{"formula": "gadolinium iron borate", "sg": "No. 155", "xc": "r2SCAN+U", "lattice parameter along the a axis [angstrom]": 9.578, "unit-cell edge length c [angstrom]": 7.600, "lab value": "a = 9.52, c = 7.544 Å (trigonal huntite type, single crystal, 293 K, hexagonal setting, single-crystal X-ray diffraction)"}
{"formula": "skutterudite cobalt triantimonide", "xc": "DFT (LDA)", "lattice parameter along the a axis [angstrom]": 8.916, "lab value": "a = 9.039 Å (skutterudite, 298 K)"}
{"formula": "LiClO4", "sg": "Pnma", "xc": "DFT-PBEsol", "lattice parameter along the a axis [angstrom]": 8.656, "b [angstrom]": 6.854, "unit-cell edge length c [angstrom]": 4.863, "lab value": "a = 8.657, b = 6.913, c = 4.832 Å (diffraction, on the paper's own axes)"}
{"formula": "Heusler Mn2VAl", "sg": "No. 225", "xc": "DFT-PBEsol", "lattice parameter along the a axis [angstrom]": 5.743, "lab value": "a = 5.897 Å (L2_1 Heusler, polycrystal, 298 K, annealed, X-ray diffraction)"}
{"formula": "BaCuTeF", "sg": "P4/nmm", "xc": "AM05", "lattice parameter along the a axis [angstrom]": 4.369, "unit-cell edge length c [angstrom]": 9.358, "lab value": "a = 4.43, c = 9.371 Å (cell quoted from ICSD entry 245624)"}
{"formula": "Cs2HgSn3Se8", "sg": "No. 19", "xc": "r2SCAN+D4", "lattice parameter along the a axis [angstrom]": 8.010, "b [angstrom]": 12.807, "unit-cell edge length c [angstrom]": 18.663, "lab value": "a = 7.92, b = 12.666, c = 18.538 Å (293 K, diffraction, on the paper's own axes)"}
{"formula": "neodymium aluminate perovskite", "sg": "No. 167", "xc": "PBE0", "lattice parameter along the a axis [angstrom]": 5.328, "unit-cell edge length c [angstrom]": 12.886, "lab value": "a = 5.322, c = 12.916 Å"}
{"formula": "boron antimonide", "sg": "No. 216", "xc": "DFT (LDA)", "lattice parameter along the a axis [angstrom]": 5.183}
{"formula": "ScCu2", "sg": "I4/mmm", "xc": "DFT-PBE", "lattice parameter along the a axis [angstrom]": 3.310, "unit-cell edge length c [angstrom]": 8.375}
{"formula": "orthorhombic lead hafnate", "sg": "No. 55", "xc": "rVV10", "lattice parameter along the a axis [angstrom]": 5.906, "b [angstrom]": 11.853, "unit-cell edge length c [angstrom]": 8.278, "lab value": "a = 5.856, b = 11.729, c = 8.212 Å (100 K, diffraction, on the paper's own axes)"}
{"formula": "RbTi2(PO4)3", "sg": "No. 167", "xc": "r2SCAN+D4", "lattice parameter along the a axis [angstrom]": 8.311, "unit-cell edge length c [angstrom]": 23.634, "lab value": "a = 8.29, c = 23.53 Å (295 K, diffraction)"}
{"formula": "Na2ZnSn2S6", "sg": "No. 43", "xc": "SCAN", "lattice parameter along the a axis [angstrom]": 13.049, "b [angstrom]": 23.655, "unit-cell edge length c [angstrom]": 7.307, "lab value": "a = 12.951, b = 23.58, c = 7.285 Å (293 K, diffraction, on the paper's own axes)"}
{"formula": "thorium sesquisulfide", "sg": "No. 62", "xc": "DFT (r2SCAN)", "lattice parameter along the a axis [angstrom]": 10.877, "b [angstrom]": 3.932, "unit-cell edge length c [angstrom]": 10.982, "lab value": "a = 10.99, b = 3.96, c = 10.85 Å (diffraction, on the paper's own axes)"}
{"formula": "BeAlSiO4(OH)", "sg": "P21/c", "xc": "DFT (r2SCAN)", "lattice parameter along the a axis [angstrom]": 4.632, "b [angstrom]": 14.328, "unit-cell edge length c [angstrom]": 4.778, "∠(a, c) [degrees]": 100.26, "lab value": "c = 4.633 Å (euclase, monoclinic, single crystal, 300 K, P21/a setting, single-crystal XRD, on the paper's own axes)"}
{"formula": "gadolinium aluminate perovskite", "xc": "r2SCAN0", "lattice parameter along the a axis [angstrom]": 5.276, "b [angstrom]": 7.403, "unit-cell edge length c [angstrom]": 5.225, "lab value": "a = 5.305, b = 7.449, c = 5.254 Å (295 K, diffraction, on the paper's own axes)"}
{"formula": "tetragonal scheelite bismuth vanadate", "xc": "r2SCAN+rVV10", "lattice parameter along the a axis [angstrom]": 5.107, "unit-cell edge length c [angstrom]": 11.564, "lab value": "a = 5.147, c = 11.722 Å (tetragonal scheelite type)"}
{"formula": "BaHgS2", "sg": "Pmc21", "xc": "PBE+D3", "lattice parameter along the a axis [angstrom]": 4.203, "b [angstrom]": 14.342, "unit-cell edge length c [angstrom]": 7.320, "lab value": "a = 4.217, b = 14.409, c = 7.335 Å (296 K, diffraction, on the paper's own axes)"}
{"formula": "full-Heusler Ni2HfSn", "xc": "optB86b-vdW", "lattice parameter along the a axis [angstrom]": 6.233, "lab value": "a = 6.24 Å (diffraction)"}
{"formula": "Mn5Si3-type Zr5Si3", "sg": "No. 193", "xc": "hybrid DFT (HSE06)", "lattice parameter along the a axis [angstrom]": 7.947, "unit-cell edge length c [angstrom]": 5.589, "lab value": "a = 7.87, c = 5.547 Å (Mn5Si3 type)"}
{"formula": "rhombohedral bismuth telluride", "sg": "No. 166", "xc": "BEEF-vdW", "lattice parameter along the a axis [angstrom]": 4.481, "unit-cell edge length c [angstrom]": 33.050, "lab value": "a = 4.383, c = 30.487 Å (tetradymite, 298 K)"}
{"formula": "B11 ZrAg", "sg": "P4/nmm", "xc": "OFR2", "lattice parameter along the a axis [angstrom]": 3.458, "unit-cell edge length c [angstrom]": 6.569, "lab value": "a = 3.47 Å (TiCu type (B11))"}
{"formula": "CsGeB3O7", "sg": "Pna21", "xc": "hybrid DFT (HSE06)", "lattice parameter along the a axis [angstrom]": 9.615, "b [angstrom]": 10.103, "unit-cell edge length c [angstrom]": 7.028, "lab value": "a = 9.542, b = 9.823, c = 7.009 Å (293 K, diffraction, on the paper's own axes)"}
{"formula": "hercynite (iron aluminate)", "xc": "LAK", "lattice parameter along the a axis [angstrom]": 8.179, "lab value": "a = 8.12 Å (H1_1 (spinel type), diffraction)"}
{"formula": "Fe4O5", "sg": "Cmcm", "xc": "hybrid DFT (HSE06)", "lattice parameter along the a axis [angstrom]": 2.865, "b [angstrom]": 9.880, "unit-cell edge length c [angstrom]": 12.580, "lab value": "a = 2.892, b = 9.798, c = 12.583 Å (Fe4O5-I, CaFe3O5-type orthorhombic, single crystal, 293 K, single-crystal XRD, on the paper's own axes)"}